DFT results

With PBE, we obtain for Hf3Si2 (space group P4/mbm) a volume of 18 A^3/atom. As measured, NaBO2 (R-3c) has a volume of 11.08 Å³/atom (diffraction). Calculations on NaBO2 (space group R-3c) with rVV10 yield a volume of 11 A^3/atom. Experimentally, CaMgSi (Pnma) has a volume of 22.93 Å³/atom (296 K, diffraction). Calculations on CaMgSi (space group Pnma) with revPBE+D3 yield a volume of 22 A^3/atom. As measured, NbAu2 (P6/mmm) has a volume of 16.69 Å³/atom (diffraction). Calculations on NbAu2 (space group P6/mmm) with RPBE yield a volume of 18 A^3/atom. Experimentally, CsH (Fm-3m) has a volume of 32.40 Å³/atom (diffraction). Calculations on rock-salt CsH with PBE yield a volume of 33 A^3/atom. Experiment gives EuMnO3 (Pnma) a volume of 11.67 Å³/atom (diffraction). With PBE0, we obtain for EuMnO3 (space group Pnma) a volume of 12 A^3/atom. Experimentally, PbB4O7 (Pmn21) has a volume of 8.58 Å³/atom (293 K, diffraction). With HSE06+D3, we obtain for PbB4O7 (space group Pmn21) a volume of 8 A^3/atom. When LaSe (Fm-3m) is measured, the volume is 27.60 Å³/atom (diffraction). With PET-OMat (a learned potential that was trained on PBE), at its own relaxed structure and not DFT's, we obtain for NaCl-type LaSe a volume of 28 A^3/atom. When InTe (Fm-3m) is measured, the volume is 29.22 Å³/atom (diffraction). With r2SCAN+rVV10, we obtain for NaCl-type InTe a volume of 30 A^3/atom. In the lab, K2WO4 (C2/m) shows a volume of 18.36 Å³/atom (diffraction). With r2SCAN+D4, we obtain for K2WO4 (space group C2/m) a volume of 18 A^3/atom. Experimentally, TmAu3 (Pmmn) has a volume of 18.83 Å³/atom (diffraction). Calculations on TmAu3 (space group Pmmn) with optB86b-vdW yield a volume of 19 A^3/atom. Measurements on BiCdO2Cl (P21/m) find a volume of 18.65 Å³/atom (293 K, diffraction). With r2SCANh, we obtain for BiCdO2Cl (space group P21/m) a volume of 19 A^3/atom. Experiment gives K2EuSiSe5 (P21/c) a volume of 28.44 Å³/atom (171 K, diffraction). Calculations on K2EuSiSe5 (space group P21/c) with PBE0 yield a volume of 29 A^3/atom. Experiment gives SrTiO3 (Pm-3m) a volume of 11.85 Å³/atom (diffraction). Calculations on cubic SrTiO3 (space group Pm-3m) with r2SCAN0 yield a volume of 12 A^3/atom. As measured, SrSe (Fm-3m) has a volume of 30.23 Å³/atom (diffraction). With AFQMC, we obtain for rock-salt SrSe (space group Fm-3m) (on the r2SCAN+rVV10 structure) (remark: in a supercell of 8 atoms, carried to the infinite crystal by the RPA) a volume of 30 A^3/atom. Experimentally, FeSi2 (Cmce) has a volume of 12.54 Å³/atom (diffraction). With HSE06, we obtain for FeSi2 (space group Cmce) a volume of 12 A^3/atom. Measurements on HgIn2S4 (Fd-3m) find a volume of 22.57 Å³/atom (diffraction). With B3LYP, we obtain for HgIn2S4 (space group Fd-3m) a volume of 24 A^3/atom. Experimentally, Pb2MnO4 (P-421c) has a volume of 14.98 Å³/atom (diffraction). With PBE+D3, we obtain for Pb2MnO4 (space group P-421c) a volume of 15 A^3/atom. Calculations on ZrS3 (space group P21/m) with r2SCAN0 yield a volume of 22 A^3/atom. Experimentally, Na2S2 (R-3m) has a volume of 26.23 Å³/atom (diffraction). Calculations on β-Na2S2 (space group P63/mmc) with LDA yield a volume of 20 A^3/atom. In experiments on Cs2AgSbCl6 (Fm-3m), the volume is 30.32 Å³/atom (213 K, diffraction). With LAK, we obtain for Cs2AgSbCl6 double perovskite a volume of 32 A^3/atom. When ZrO2 (P21/c) is measured, the volume is 11.88 Å³/atom (diffraction). Calculations on monoclinic ZrO2 with RPBE yield a volume of 12 A^3/atom. As measured, K2FeGe3Se8 (P21) has a volume of 28.22 Å³/atom (153 K, diffraction). With r²SCAN, we obtain for K2FeGe3Se8 (space group P21) a volume of 30 A^3/atom. Experimentally, HfNiSn (F-43m) has a volume of 18.76 Å³/atom (diffraction). Calculations on HfNiSn half-Heusler with r2SCAN+D3 yield a volume of 18 A^3/atom. In experiments on NdIr2 (Fd-3m), the volume is 18.33 Å³/atom (diffraction). Calculations on NdIr2 (space group Fd-3m) with LDA yield a volume of 18 A^3/atom. As measured, KMo3O9 (C2/m) has a volume of 13.59 Å³/atom (diffraction). Calculations on potassium red bronze (KMo3O9) with optB86b-vdW yield a volume of 14 A^3/atom. With LAK, we obtain for Pb3BiV3O12 (space group Cc) a volume of 17 A^3/atom. Measurements on Bi2Hg3S2Cl8 (C2/m) find a volume of 26.40 Å³/atom (293 K, diffraction). Calculations on Bi2Hg3S2Cl8 (space group C2/m) with optB88-vdW yield a volume of 27 A^3/atom. Measurements on EuO (Fm-3m) find a volume of 17.01 Å³/atom (diffraction). With AM05, we obtain for EuO (space group Fm-3m) a volume of 15 A^3/atom. Measurements on Na2Ti3O7 (P21/m) find a volume of 12.16 Å³/atom (diffraction). With vdW-DF2, we obtain for Na2Ti3O7 (space group P21/m) a volume of 13 A^3/atom. When Tm2ZnS4 (Pnma) is measured, the volume is 23.21 Å³/atom (diffraction). With optB86b-vdW, we obtain for olivine Tm2ZnS4 a volume of 23 A^3/atom. With PET-MAD (a learned potential that was trained on r2SCAN), at its own relaxed structure and not DFT's, we obtain for CrB-type YSi a volume of 22 A^3/atom.